Simulation summary

Hg1 Mg1 P4 Sn2 (I-4, No. 82)
functional: DFT-PBEsol
elastic-constant Debye temperature TD: 272.8 K

Cd4 S1 Se1 Te2 (Amm2, No. 38)
functional: DFT-PBEsol
cell volume per atom: 30.2 Å^3/atom

montroydite (HgO) (Pnma)
functional: rev-vdW-DF2
lattice parameter c: 3.591 Å
density ρ: 10.79 g/cm3
experiment: a = 6.613, b = 5.521, c = 3.522 Å (diffraction, on the paper's own axes), density 11.14 g/cm³ (293 K, red form)

Al2 Co1 Ir2 (I4/mmm, No. 139)
functional: DFT-PBEsol
heat of formation: -0.25 eV/atom